Simulation summary

Calculations on Mg2SiO4 in Fd-3m (+0.8% uniaxial strain along [001]) with DFT-PBEsol (remark: without LO-TO splitting) yield a highest zone-center phonon of 807 cm⁻¹. As measured, unstrained Mg2SiO4 (Fd-3m) has a highest zone-centre phonon of 834 cm⁻¹ (Raman).

With DFT-PBEsol, we obtain for TaSiC2 in P-4m2, #115 (remark: without LO-TO splitting) a highest zone-center phonon of 804 cm⁻¹.

Calculations on ScAlN2 in P3m1, #156 with AM05 (remark: without LO-TO splitting) yield a highest zone-center phonon of 662 cm⁻¹.

Calculations on TiN (uniaxial [111] strain of +2.4%, laterally clamped) with MEAM (force field) (remark: without LO-TO splitting) yield a highest zone-center phonon of 527 cm⁻¹.

Calculations on TaRhAl2 in P4/mmm, #123 (with the lattice vectors of TaRhCo2) with DFT-PBEsol (remark: without LO-TO splitting) yield a highest zone-center phonon of 472 cm⁻¹.

Calculations on blue gold (AuIn2) with DFT-r2SCAN (remark: without LO-TO splitting) yield a highest zone-center phonon of 118 cm⁻¹.

Calculations on ZrCu2Zn in Fm-3m, #225 with DFT-PBEsol (remark: without LO-TO splitting) yield a highest zone-center phonon of 224 cm⁻¹.

With PET-OMat-S (machine-learned potential), we obtain for Sc2InAlN4 in Cmmm, #65 (remark: without LO-TO splitting) a highest zone-center phonon of 643 cm⁻¹.

Calculations on zircon-type YAsO4 with DFT-PBEsol (remark: without LO-TO splitting) yield a highest zone-center phonon of 863 cm⁻¹. As measured, it has a highest zone-centre phonon of 896 cm⁻¹ (Raman).

Calculations on HgZnS2 in P3m1, #156 with DFT-PBEsol (remark: without LO-TO splitting) yield a highest zone-center phonon of 325 cm⁻¹.

Calculations on SrZn2Ge2 in I4/mmm with DFT-PBEsol (remark: without LO-TO splitting) yield a highest zone-center phonon of 230 cm⁻¹.

Calculations on In2PAs in R-3m, #166 with PET-OMat-S (machine-learned potential) (remark: without LO-TO splitting) yield a highest zone-center phonon of 180 cm⁻¹.

Calculations on rhombohedral KO3Nb with PET-OMAD-S (machine-learned potential) (remark: without LO-TO splitting) yield a highest zone-center phonon of 556 cm⁻¹. In experiments on it, the highest zone-centre phonon is 600 cm⁻¹ (A1(TO) frequency).

Calculations on CdZnS2 in P-4m2, #115 with DFT-PBEsol (remark: without LO-TO splitting) yield a highest zone-center phonon of 307 cm⁻¹.

Calculations on HfPdPb in F-43m with DFT-PBEsol (remark: without LO-TO splitting) yield a highest zone-center phonon of 178 cm⁻¹.

Calculations on MoAg2 in Immm, #71 with PET-OMat-S (machine-learned potential) (remark: without LO-TO splitting) yield a highest zone-center phonon of 171 cm⁻¹.